compound & symmetry & case & functional & volume [Å³/atom] & measured \\
\hline
In3Ga5P2As6 & R3m & - & DFT (PBEsol) & 24.0 & - \\
ZnAuHf4N2 & P-6m2 & - & hybrid DFT (HSE06) & 15.8 & - \\
AuPd2Lu & C2/m & - & DFT (PBEsol) & 16.8 & - \\
Al2Si2O7 & C2/m & - & DFT (r2SCAN) & 9.8 & - \\
Pt2CoAl3 & P4/mmm & +0.75% uniaxial strain along [110] & HISS & 13.1 & - \\
ZnRh2Mo & I4/mmm & - & PET-OMAD-S (machine-learned potential) & 13.8 & - \\
SnPbGe2Te6 & P312 & -1% biaxial strain in the (0001) plane & DFT (LDA) & 30.0 & - \\
AgBa4 & Pm-3m & - & SG4 & 55.5 & - \\
Ag2CsI3 & Immm & - & DFT (r2SCAN) & 39.0 & Ag2CsI3 (Pnma): volume = 39.52 Å³/atom (diffraction) \\
orthorhombic perovskite ZrCaO3 & - & - & DFT (r2SCAN) & 12.9 & volume = 12.87 Å³/atom (diffraction) \\
Hf2Ge & I4/mcm & - & OFR2 & 18.8 & - \\
ordered Mg0.5Cd0.5O & R3m & at 8 GPa & r²SCAN+D3(BJ) & 12.9 & - \\
Pt3Ti2 & C2/m & - & HSEsol & 14.9 & - \\
ordered Cd0.75Zn0.25Se & I-42m & - & DFT (PBEsol) & 26.5 & - \\
PdPtLa2P2 & P-6m2 & +2% equibiaxial strain in (0001) & DFT (PBEsol) & 20.9 & - \\
YAgS2 & P3m1 & - & PET-MAD-S 1.6+D3(BJ) (machine-learned potential) & 23.0 & - \\